Computed values

formula & space group & system & functional & remark & ω$_{max}$(Γ) [cm⁻¹] & observed \\
\hline
Cd$_{4}$TeS$_{3}$ & P$\bar{4}$3m & - & Stillinger-Weber (force field) & without LO-TO splitting & 366 & - \\
LiSbSeTe & P3m1 & - & SevenNet-l3i5 (machine-learned potential) & without LO-TO splitting & 224 & - \\
PbGa$_{2}$Te$_{4}$ & I$\bar{4}$m2 & - & SevenNet-0 (machine-learned potential) & without LO-TO splitting & 182 & - \\
cubic double perovskite barium yttrium niobate & - & +1.5% equibiaxial strain in (110) & r²SCAN & without LO-TO splitting & 789 & unstrained Ba2YNbO6 (Fm-3m): highest zone-centre phonon = 806 cm⁻¹ (powder, Raman) \\
GaAlP$_{2}$ & P$\bar{4}$m2 & at a pressure of 1.5 GPa & r²SCAN & without LO-TO splitting & 448 & - \\
In$_{2}$PSb & P3m1 & - & GGA-PBEsol & without LO-TO splitting & 304 & - \\
FePt$_{3}$Ni$_{2}$ & Pmmm & - & EAM (force field) & without LO-TO splitting & 242 & - \\
In$_{4}$GaAlAs$_{6}$ & Cm & - & PET-MAD-S 1.6 (machine-learned potential) & without LO-TO splitting & 338 & - \\
Ba$_{3}$O$_{2}$S & I4/mmm & - & GGA-PBEsol & without LO-TO splitting & 283 & - \\
hexagonal close-packed titanium & - & - & SevenNet-l3i5 (machine-learned potential) & without LO-TO splitting & 111 & - \\
wurtzite gallium mononitride & P6$_{3}$mc & [11$\bar{2}$0] axis strained by +1.5%, remaining dimensions unchanged & vdW-DF-cx & without LO-TO splitting & 650 & unstrained GaN (P63mc): highest zone-centre phonon = 692 cm⁻¹ (300 K, inelastic x-ray scattering) \\
VSi2 & I4/mmm & - & PET-MAD-S 1.6 (machine-learned potential) & without LO-TO splitting & 423 & - \\
InYAl$_{2}$N$_{4}$ & P$\bar{4}$2m & - & rev-vdW-DF2 & without LO-TO splitting & 652 & - \\
WZ aluminium arsenide & - & - & GFN1-xTB (tight binding) & without LO-TO splitting & 343 & AlAs (zinc blende, F-43m): highest zone-centre phonon = 363 cm⁻¹ (Raman) \\
AgZn$_{2}$InSe$_{4}$ & Pm & - & PET-MAD-S 1.6 (machine-learned potential) & without LO-TO splitting & 237 & - \\
gallium monotelluride & - & 2D form, -0.75% in-plane biaxial strain & PBE+D3(BJ) & without LO-TO splitting & 284 & - \\
Sc$_{2}$O$_{2}$Te & I4/mmm & - & MACE-MPA-0 (machine-learned potential) & without LO-TO splitting & 529 & - \\
HfPtSi & F$\bar{4}$3m & - & GGA-PBE & without LO-TO splitting & 252 & - \\
ScSbSeTe$_{2}$ & - & 2D form, +2% in-plane biaxial strain & LDA & without LO-TO splitting & 246 & - \\
AlBN$_{2}$ & P$\bar{6}$m2 & - & rVV10 & without LO-TO splitting & 1204 & - \\
nantokite (copper monochloride) & - & - & GGA-PBEsol & without LO-TO splitting & 170 & highest zone-centre phonon = 166 cm⁻¹ (4.2 K, inelastic neutron scattering) \\
TiSiO4 & Cmmm & - & GGA-PBE & without LO-TO splitting & 825 & - \\
Al$_{2}$PSb & R3m & +0.5% equibiaxial strain in (0001) & LDA & without LO-TO splitting & 419 & - \\
MgZnO$_{2}$ & Cm & at a pressure of 3 GPa & rigid-ion Morse (force field) & without LO-TO splitting & 662 & - \\